First-principles data

[PBEsol] manganese monoarsenide (MnAs) (space group Pnma, No. 62): volume per atom = 14 Å³/atom
[LDA] IrSi (space group P213), +1% uniaxial strain along [001]: volume per atom = 13 Å³/atom [measured: unstrained IrSi (Pnma): volume = 13.99 Å³/atom (diffraction)]
[MACE-MPA-0 (machine-learned potential)] AuCu₃Sn₄ (space group P2/m, No. 10), +1.5% biaxial strain in the (001) plane: volume per atom = 21 Å³/atom
[PBEsol] HfTi₃Ge₄Si₄ (space group C2, No. 5): volume per atom = 15 Å³/atom
[PET-OMAD-S+D3(BJ) (machine-learned potential)] InB5N6 (space group P-62m): volume per atom = 10 Å³/atom
[PBEsol] Hf₄C₃N (space group R3̄m, No. 166), -2.4% biaxial strain in the (11-20) plane: volume per atom = 12 Å³/atom
[LDA] AuInO₂ (space group P4mm, No. 99): volume per atom = 13 Å³/atom
[MACE-MPA-0 (machine-learned potential)] MgZn4O5 (space group R3m), +3% biaxial strain in the (0001) plane: volume per atom = 13 Å³/atom
[PBE] Co3Te4 (space group Fd-3m): volume per atom = 21 Å³/atom
[MACE-MPA-0 (machine-learned potential)] LaScO3 (space group P-3m1): volume per atom = 14 Å³/atom [measured: LaScO3 (Pnma): volume = 13.31 Å³/atom (diffraction)]
[PBEsol] zinc-blende AlAs (space group F-43m), +0.75% biaxial strain in the (001) plane: volume per atom = 23 Å³/atom [measured: unstrained AlAs (F-43m): volume = 22.67 Å³/atom (diffraction)]
[LDA] ScGaAlN₃ (space group P3m1, No. 156): volume per atom = 9 Å³/atom
[revPBE] WTiO₄ (space group Cmmm, No. 65), +1% biaxial strain in the (010) plane: volume per atom = 11 Å³/atom
[PBEsol] chromium trifluoride (CrF₃) (space group R3̄c, No. 167), no spin: volume per atom = 12 Å³/atom
[PBE] K₂AgAsI₆ (space group Fm3̄m, No. 225), at 2 GPa: volume per atom = 37 Å³/atom
[PET-OMAD-S (machine-learned potential)] strontium pernitride (SrN₂) (space group I4/mmm, No. 139): volume per atom = 15 Å³/atom
[r2SCAN] Sc₂LuAlO₆ (space group R3, No. 146): volume per atom = 11 Å³/atom
[GFN1-xTB (tight binding)] wurtzite gallium(III) phosphide: volume per atom = 23 Å³/atom [measured: GaP (F-43m): volume = 20.24 Å³/atom (diffraction)]
[PET-OMAD-S (machine-learned potential)] WMoO₆ (space group Imma, No. 74): volume per atom = 14 Å³/atom
[rigid-ion Morse (force field)] GeSiO4 (space group Cmmm), +3% uniaxial strain along [010]: volume per atom = 9 Å³/atom
[PET-OMAD-S (machine-learned potential)] ScInN₂ (space group C2/m, No. 12): volume per atom = 12 Å³/atom
[PET-MAD-S 1.6+D3(BJ) (machine-learned potential)] Cd₂ZnS₂Se (space group Imm2, No. 44), -2.4% uniaxial strain along [010]: volume per atom = 24 Å³/atom
[SevenNet-l3i5 (machine-learned potential)] Sn₂SeTe (space group R3̄m, No. 166): volume per atom = 30 Å³/atom
[MS2] ruthenium metal (Ru): volume per atom = 13 Å³/atom [measured: volume = 13.55 Å³/atom (diffraction)]